At the DFT-LDA level, rhombohedral Sr4N2HCl [R-3m] shows a theoretical Eg of 1.8 eV. According to HSE06 hybrid DFT, hexagonal Zr2CdC (zirconium cadmium carbide) [P6_3/mmc] has a density of states N(E) averaged over approximately EF ± 0.2 eV of 0.447 states/eV per atom. According to HISS, Hg2CdTe3 [P-3m1] (on the lattice of Hg2ZnTe3) has a theoretical Eg of 0.0 eV. According to HSE06 hybrid DFT, Rb2LiCrI6 [P-3m1] (-0.75% biaxial strain in the (0001) plane) has a maximum local spin moment of 3.160 Bohr magnetons. According to OFR2, monoclinic Ag4SiCS6 [Pm] has an orientationally averaged effective hole mass (harmonic average) of 0.606 m_e and a median energy of optical transitions of 4.508 eV. At the GGA-PBEsol level, YbPd2Pt [P4/mmm] (-0.8% biaxial strain in the (001) plane) shows a density of states N(E) averaged over approximately EF ± 0.2 eV of 0.961 states/eV per atom, an average band velocity magnitude at EF of 3.471 10⁵ m/s, a ΔE vs. the undeformed cell of 1.171 meV per atom and a mean in-plane normal stress in the tension-positive convention of -1.415 GPa. According to r2SCAN meta-GGA, monoclinic La6Bi3PS2 [C2/m] has a density of states N(E) averaged over approximately EF ± 0.4 eV of 0.386 states/eV per atom. At the SevenNet-l3i5 (machine-learned potential) level, orthorhombic intermetallic TiNbRh6In4 [Fmmm] shows a cell volume per atom of 17 Å3/atom. At the rMS-RPBEl level, Fe6GaAl [P4/mmm] shows a net magnetic moment μ of 1.8 μ_B/atom. At the rVV10 level, monoclinic C3H6MoN2O6 [P2_1/m] (under 4.5 GPa pressure) shows a cell volume per atom of 9 Å3/atom. In the lab, C3H6MoN2O6 (P21/m) at ambient pressure shows a volume of 10.82 Å³/atom (173 K, diffraction). At the PBEsol+DMFT level, tetragonal Ta4CrW3N4 (tantalum chromium tungsten nitride) [I4mm] (under biaxial strain of +1.5% in the (001) plane) shows a largest local d moment surviving at long times in the paramagnet of 0.116 Bohr magnetons, a max. instantaneous d moment of 1.843 Bohr magnetons and a mass enhancement factor of 1.056. According to optB88-vdW, rhombohedral InBi2Se4 (indium bismuth selenide) [R-3m] has a C33 of 43.59 GPa, a C44 of 21.00 GPa and a Poisson's ratio νH in the Hill approximation of 0.317. According to PBEsol+SOC, hexagonal PuRu3B2 (plutonium ruthenium boride) [P6/mmm] has a density of states N(E) averaged over approximately EF ± 0.2 eV of 1.132 states/eV per atom, a maximum local spin moment of 4.248 Bohr magnetons and a max. abs. orbital moment on a single atom of 2.613 Bohr magnetons. According to MACE-MPA-0 (machine-learned potential), monoclinic HfMoZr4N6 (hafnium molybdenum zirconium nitride) [Pm] (+2.4% uniaxial strain parallel to [001]) has a cell volume per atom of 12 Å3/atom. According to r2SCAN meta-GGA, orthorhombic PtSiGe [Imma] has a cell volume per atom of 17 Å3/atom. At the GGA-PBEsol level, monoclinic IrNi3Ge2Si2 [Pm] shows a density of states N(E) averaged over approximately EF ± 0.2 eV of 0.285 states/eV per atom.